DFT results

tetragonal Mn3FeNi2 (P4/mmm, no. 123), (110) biaxial strain, ε = +3%; LDA; magnetic moment: 1.98 μB per atom
FeSbS (Pmn21); PBEsol; magnetic moment: 0.20 μB per atom
cubic Gd3GaO (Pm-3m, no. 221); HSE06 (remark: not the ground state); magnetic moment: 4.50 μB per atom
monoclinic K2CoF2Br2 (C2/m, no. 12), (001) biaxial strain, ε = -1%; PBEsol (remark: doubtful: the cell isn't fully relaxed); magnetic moment: 0.43 μB per atom
triclinic VCr3Se5S (P1, no. 1); PBEsol; magnetic moment: 0.99 μB per atom
monoclinic Fe2Sb2O7 (C2/m, no. 12); rMS-RPBEl (remark: not the ground state); magnetic moment: 0.75 μB per atom
orthorhombic Co4AlIn2Ge (Pmmm, no. 47), ε_biax = +4.5% in the (001) plane, all other strains zero; GAM; magnetic moment: 0.40 μB per atom
Fe2Ga (I4/mcm); HSE06; magnetic moment: 1.91 μB per atom
orthorhombic MnAu2 (Immm, no. 71); PBEsol; magnetic moment: 1.32 μB per atom [measured: MnAu2 (tetragonal, I4/mmm): saturation moment per atom 1.13 μB (in a saturating field, field-induced ferromagnetic state, fields up to 300 kOe, pulsed-field magnetization)]
cubic CrAg3Se4 (P-43m, no. 215); r²SCAN; magnetic moment: 0.15 μB per atom
TiVS4 (P2/m); r2SCAN+D3(BJ); magnetic moment: 0.17 μB per atom
tetragonal Zr4FePd (P4/mmm, no. 123); PBEsol+SOC; magnetic moment: 0.14 μB per atom
trigonal MoVS2Se2 (P3m1, no. 156), under 1 GPa; rVV10; magnetic moment: 0.14 μB per atom
SnMoO4 (I41md); HSE06 (remark: not the ground state); magnetic moment: 0.33 μB per atom
RhO2F6 (P-1); rVV10; magnetic moment: 0.11 μB per atom
VCoSi (P-62m); r2SCAN+SOC; magnetic moment: 0.42 μB per atom
tetragonal RuRh4Co5 (P4/mmm, no. 123); HSEsol; magnetic moment: 1.76 μB per atom
hexagonal HfVS2Te2 (P-6m2, no. 187); r2SCAN+rVV10; magnetic moment: 0.17 μB per atom
trigonal YbMn2Sb2 (P-3m1, no. 164); WC; magnetic moment: 0.00 μB per atom
cubic Sr2YFeO6 (Fm-3m, no. 225); HSEsol (remark: not the ground state); magnetic moment: 0.30 μB per atom
rhombohedral La2CrNiO6 (R-3, no. 148); PBEsol+SOC; magnetic moment: 0.40 μB per atom
A-gadolinium sesquioxide, (10-10) biaxial strain, ε = -1.2%; PBEsol+SOC; magnetic moment: 2.78 μB per atom
tetragonal CoPt8 (I4/mmm, no. 139), (001) biaxial strain, ε = -0.75%; HSE06; magnetic moment: 0.57 μB per atom
tetragonal Cs2MoOBr5 (I4mm, no. 107), ε_biax = +3% in the (001) plane, all other strains zero; PBEsol+SOC; magnetic moment: 0.11 μB per atom
manganese aluminium boride MAB phase, [100] axis strained by +2%, remaining dimensions unchanged; r2SCAN+rVV10; magnetic moment: 0.19 μB per atom
half-Heusler ErPdBi; r²SCAN; magnetic moment: 0.96 μB per atom
MnS (I-4m2); B3LYP; magnetic moment: 0.00 μB per atom
MgCeSn (I4/mmm), +3% biaxial strain in the (100) plane, other dimensions held; HSE06; magnetic moment: 0.38 μB per atom
monoclinic Sr2MnZnO2Te2 (Cm, no. 8); r2SCAN+rVV10; magnetic moment: 0.00 μB per atom
full-Heusler FeCo2Ge; PBEsol+SOC; magnetic moment: 1.38 μB per atom [measured: saturation moment per atom 1.385 μB (full-Heusler)]
hexagonal MnIn (P6/mmm, no. 191), [11-20] axis strained by +2%, remaining dimensions unchanged; HSE06; magnetic moment: 2.02 μB per atom
tetragonal CoPdCu2N (P4/mmm, no. 123), (001) biaxial strain, ε = -1.5%; AM05; magnetic moment: 0.29 μB per atom